Calculated properties

## Zr2Ir3Ga in P63/mmc
DFT-r2SCAN results
quadrupole coupling size (Ga): 30.7 MHz
highest NQR line (Ga): 15.3 MHz

## Zr8C3Sb2N3 in P-3m1
DFT-r2SCAN results
elastic constant (C11): 275 GPa
elastic constant (C12): 135 GPa
elastic constant (C13): 140 GPa
elastic constant (C33): 286 GPa
elastic constant (C44): 121 GPa
elastic constant (C14): 0.9 GPa

## CaLa2Ni4Al2 in C2/m
DFT-r2SCAN results
width of hyperbolic range: 0.00 eV
mean interband ε2 from 800 to 2500 nm: 38

## InAl4Sb5 in Imm2
r²SCAN+rVV10 results
electron mass (along c): 0.31 m_e
electron mass (along a): 0.33 m_e
electron mass (along b): 0.40 m_e

## GdCu4Al8 in I4/mmm
DFT-r2SCAN results
mean Bader basin volume (Gd): 17.7 Å³
mean Bader basin volume (Cu): 18.3 Å³
mean Bader basin volume (Al): 13.0 Å³

## MgFeCrO4 in Imma
r²SCAN+U results
elastic constant (C11): 300 GPa
elastic constant (C12): 95.5 GPa
elastic constant (C13): 144 GPa
elastic constant (C22): 309 GPa
elastic constant (C23): 144 GPa
elastic constant (C33): 242 GPa

## Co3Ni8 in C2/m
DFT-r2SCAN results
mean Bader basin volume (Co): 10.3 Å³
mean Bader basin volume (Ni): 10.7 Å³

## Sr3Re2O9 in R-3m
DFT-r2SCAN results
electrons per atom (filled shells, Re 5d): 4.1
band centre from the Fermi level (filled shells, Re 5d): -6.47 eV
electrons per atom (filled shells, O 2p): 5.0
band centre from the Fermi level (filled shells, O 2p): -4.91 eV

## Zr4Ta3 in P6/mmm
DFT-r2SCAN results
resistivity times mean free path along worst axis: 12.9 ×10⁻¹⁶ Ω m²

## CsGdMgSe3 in Cmcm
r²SCAN+rVV10 results
hole mass (along a): 0.63 m_e
hole mass (along b): 3.5 m_e
hole mass (along c): 6.7 m_e

## CsK2TaTe4 in I-42m
r²SCAN+rVV10 shifted to the HSE06 gap results
refractive index at 589 nm (across c): 2.84
refractive index at 589 nm (along c): 2.83

## WMo3Te4Se4 in P3m1
r²SCAN+rVV10 results
energy above hull: 33 meV/atom
cohesive energy: 4.40 eV/atom
density: 7.80 g/cm³
formation energy with spin-orbit coupling: -0.451 eV/atom

## Hf2WMn3 in R-3m
DFT-r2SCAN results
field gradient Vzz (Mn): -3.04 ×10²¹ V/m²
field gradient's asymmetry (Mn): 0.27
quadrupole coupling size (Mn): 24.3 MHz
highest NQR line (Mn): 7.17 MHz

## La3Pd7Ge4 in C2/m
DFT-r2SCAN results
plasma frequency: 2.68 eV
rms Fermi velocity: 3.35 ×10⁵ m/s
resistivity times mean free path: 24.7 ×10⁻¹⁶ Ω m²
lowest plasma frequency: 2.33 eV
highest plasma frequency: 3.08 eV
resistivity times mean free path along best axis: 18.7 ×10⁻¹⁶ Ω m²

## Pr2MgNi2 in P4/mbm
DFT-r2SCAN results
volume: 22.2 Å³/atom

## NaBi5Ta4O18 in Cm
DFT-r2SCAN results
nearest neighbours (Ta–O): 1.87 Å
nearest neighbours (Bi–O): 2.17 Å
nearest neighbours (Na–O): 2.44 Å

## Rb3PuF7 in Cm
r²SCAN+U results
formation energy: -3.45 eV/atom

## Mg3IrAl3Si2 in P-62m
DFT-r2SCAN results
mean Bader charge (Mg): 1.62 e
mean Bader charge (Ir): -4.48 e
mean Bader charge (Al): 1.69 e
mean Bader charge (Si): -2.71 e

## Ru3Rh5 in Pmm2
DFT-r2SCAN results
elastic constant (C44): 102 GPa
elastic constant (C55): 146 GPa
elastic constant (C66): 95.8 GPa

## Bi5Os2O12 in C2/m
DFT-r2SCAN results
largest spin moment within a sphere: 0.64 μB

## LaSe2 (lanthanum diselenide) in I4/mmm
DFT-HSE06 results
calculated band gap: 0.00 eV
observed: LaSe2 (P21/c): band gap 1.06 eV (film, optical transmission)

## Hf6ZnAl2 in P-62m
DFT-r2SCAN results
plasma frequency: 4.00 eV
rms Fermi velocity: 3.99 ×10⁵ m/s
resistivity times mean free path: 13.1 ×10⁻¹⁶ Ω m²
lowest plasma frequency: 1.70 eV
highest plasma frequency: 6.50 eV
resistivity times mean free path along best axis: 5.16 ×10⁻¹⁶ Ω m²

## Ba3Pd4Bi2 in C2/m
r²SCAN+rVV10 results
bulk modulus: 56 GPa

## CdNiCl4 in C2/m
r²SCAN+U+rVV10 results
hole mass (along b): 1.4 m_e
hole mass (along a): 3.5 m_e
hole mass (normal to the ab plane): 14 m_e

## CeOI in P4/nmm
r²SCAN+rVV10 results
energy above hull: 0.0 meV/atom
cohesive energy: 5.88 eV/atom
density: 6.11 g/cm³
formation energy with spin-orbit coupling: -2.983 eV/atom

## M-yttrium tantalate in C2/c
r²SCAN+SOC results
valence spin splitting: 0.00 meV
valence spin splitting coefficient α: 0.00 eV Å
conduction spin splitting: 0.00 meV
conduction spin splitting coefficient α: 0.00 eV Å

## Li(H2SO4)3(HSO4) in P1
r²SCAN+rVV10 results
electron mass (at 13° from the normal to the ac plane): 0.55 m_e
electron mass (at 21° from a): 0.58 m_e
electron mass (at 17° from c): 0.61 m_e

## Ti4AuIn3 in P4/mmm
DFT-r2SCAN results
net magnetic moment: 0.00 μB/atom

## Cu4CoBr6F in Cm
r²SCAN+U results
field gradient Vzz (Co): 7.82 ×10²¹ V/m²
field gradient's asymmetry (Co): 0.07
quadrupole coupling size (Co): 79.5 MHz
highest NQR line (Co): 17.0 MHz
field gradient Vzz (F): -0.82 ×10²¹ V/m²
field gradient's asymmetry (F): 0.12

## PdCu3Au2 in Cmmm
DFT-r2SCAN results
states at Fermi level with spin-orbit coupling: 0.26 per eV per atom

## Ba2CuMgSb2F14 in P-1
r²SCAN+U results
mean Bader charge (Ba): 1.76 e
mean Bader charge (Cu): 1.42 e
mean Bader charge (Mg): 1.80 e
mean Bader charge (Sb): 2.25 e
mean Bader charge (F): -0.80 e

## NiP3O9 in Pbcm
r²SCAN+U results
remark: elastically unstable
density: 2.65 g/cm³